First-principles data

compound, symmetry, case, method, calculated electronic band gap [eV], experiment
MgIn2Te4, Ama2, -, hybrid DFT (HSE06), 1.3, -
Ru4NiAl5, C2/m, -3% [010] uniaxial strain, hybrid DFT (HSE06), 0.0, -
Pb2SnCdTe4, R3m, R3m order with 20% unlike pairs, GW (G₀W₀@r2SCAN), 0.4, -
YFe2GeP, I4mm, "+2.4% [110] uniaxial strain, lateral dimensions fixed", TPSS, 0.0, -
C16H16N2O4, P-1, -, HISS, 5.2, -
Ta3Pd, Cmmm, external pressure of 12 GPa, hybrid DFT (HSE06), 0.0, -
BaCu4Se3, Cmcm, +3% biaxial strain parallel to (100), DFT (r2SCAN), 0.0, -
CsEuTe2, P63/mmc, +1.2% uniaxial strain along [0001], v2-sregTM, 0.0, -
KCdCrBr6, P312, +1% biaxial strain in the (0001) plane, DFT (LDA), 1.4, -
Ni5Co2SiGe3, P3m1, +5.4% shear strain between [1-100] and [11-20], DFT (PBEsol), 0.0, -
Pb2CdS2Se, Immm, -, r2SCAN+SOC, 0.6, -
Ga4Ge4Te3S, Pm, -, evGW0@r2SCAN, 1.2, -
C3H12AlN, R3m, -, evGW@r2SCAN, 10.0, -
Nb2Co3Zn2, R-3m, spin polarisation off, HISS, 0.0, -
cubic AlN, F-43m, "+3% shear, axes [110] and [001]", hybrid DFT (HSE06), 4.4, "unstrained AlN (zincblende, F-43m): band gap = 5.34 eV"
PbHgSSe, P3m1, -, GW (G₀W₀@HSE06), 1.2, -
Ge4Si3C, R3m, +1.5% biaxial strain parallel to (11-20), DFT (PBEsol), 0.0, -
Pd2Ni, I4/mmm, spin polarisation off, HSE03, 0.0, -
TeSe, P1, +1% uniaxial strain along [100], PBEsol+D3(BJ), 0.7, "unstrained Se0.5Te0.5 (alloy, P3121): optical gap = 0.75 eV (approximate, nominal composition, optical absorption)"
CuHSe, Ama2, -, B3PW91, 1.9, -
Ni2GeSi, P4/nmm, "+3% biaxial strain in the (001) plane, other dimensions held", DFT (r2SCAN), 0.0, -
Y3Co7Ru2, R-3m, -, PBEsol+DMFT, 0.0, -
Mg2ZnP2, Ibam, -, hybrid DFT (HSE06), 0.5, -
YbFeIn2, Cmcm, -, HSEsol, 0.0, -
NbW3S3Se5, P3m1, -, GFN1-xTB (tight binding), 0.0, -
Mg2Zn2SSe2Te, Amm2, -, B1WC, 1.9, -
BaPd2In5, Immm, -, mBEEF, 0.0, -
Ag2SiS2Se, Imm2, -, hybrid DFT (HSE06), 1.4, -
Ba2YNbO6, Fm-3m, "+1% [111] uniaxial strain, lateral dimensions fixed", HSE06@PBE, 4.9, "unstrained Ba2YNbO6 (Fm-3m): band gap = 3.8 eV (powder, diffuse reflectance)"
MoSe2, P21/m, -1.2% biaxial strain parallel to (001), rev-vdW-DF2, 0.0, "unstrained MoSe2 (2H, P63/mmc): band gap = 1.1 eV (indirect)"
AlAsSSe3, P1, +0.8% [010] uniaxial strain, DFT (r2SCAN), 1.2, -
Xe, Fm-3m, at 4 GPa, DFT (LDA), 5.6, Xe (solid) at ambient pressure: band gap = 9.3 eV (at normal density)